{"formula": "alabandite (MnS)", "case": "-1.2% biaxial strain in the (001) plane", "xc": "rev-vdW-DF2", "remark": "not the ground state", "calculated band gap [eV]": 0.00}
{"formula": "PdSb2", "sg": "Pa-3", "xc": "PBE", "calculated band gap [eV]": 0.00, "measured": "band gap 0 eV (a metal, no gap)"}
{"formula": "NbNF", "sg": "Cmmm, orthorhombic", "xc": "HSE06", "calculated band gap [eV]": 0.00}
{"formula": "ZrSiC2", "sg": "P3m1, trigonal", "case": "-2% biaxial strain in the (0001) plane", "xc": "HSE06", "calculated band gap [eV]": 1.17}
{"formula": "Ni2CuZn3", "sg": "P4/mmm", "case": "+1% biaxial strain in the (110) plane", "xc": "RPBE", "calculated band gap [eV]": 0.00}
{"formula": "Sn3SiC4", "sg": "P-43m, cubic", "case": "+1.6% biaxial strain in the (001) plane, other dimensions held", "xc": "HSE06@PBE", "calculated band gap [eV]": 2.21}
{"formula": "GaTaO4", "sg": "Cmc21, orthorhombic", "case": "at 5 GPa", "xc": "r²SCAN", "calculated band gap [eV]": 3.29, "measured": "GaTaO4 (P2/c) at ambient pressure: band gap 4.61 eV (powder, diffuse reflectance)"}
{"formula": "rock-salt SrSe", "case": "+3% biaxial strain in the (001) plane, other dimensions held", "xc": "GW (G₀W₀@PBE)", "calculated band gap [eV]": 3.57, "measured": "unstrained SrSe (NaCl type, Fm-3m): optical gap 3.73 eV (300 K, absorption edge)"}
{"formula": "tetragonal SrC2", "sg": "I4/mmm", "xc": "HSEsol", "calculated band gap [eV]": 2.86}
{"formula": "TlLuTe2", "sg": "R-3m, rhombohedral", "case": "on the lattice of TlSbTe2", "xc": "PBE", "calculated band gap [eV]": 0.60}
{"formula": "SnReS3Se", "sg": "P3m1", "case": "+1.2% uniaxial strain along [0001]", "xc": "PBE+D3(BJ)", "calculated band gap [eV]": 0.00}
{"formula": "WNb2VO8", "sg": "Pmmm", "xc": "PBE", "calculated band gap [eV]": 0.00}
{"formula": "ZnIn2S4", "sg": "P63mc", "case": "-3% uniaxial strain along [1-100]", "xc": "HSE06+D3(BJ)-ATM", "calculated band gap [eV]": 0.92, "measured": "unstrained ZnIn2S4 (hexagonal, P63mc): optical gap 2.44 eV (powder, hydrothermal flower-like particles about 1 um across, approximate value, UV-vis diffuse reflectance)"}
{"formula": "GeInSbTe4", "case": "sheet", "xc": "HSE06", "calculated band gap [eV]": 0.76}
{"formula": "CSi2O6", "sg": "C2, monoclinic", "xc": "GW (G₀W₀@PBE)", "calculated band gap [eV]": 9.19}
{"formula": "ZnSnGe2O7", "sg": "C2", "xc": "HSE06@PBE", "calculated band gap [eV]": 4.08}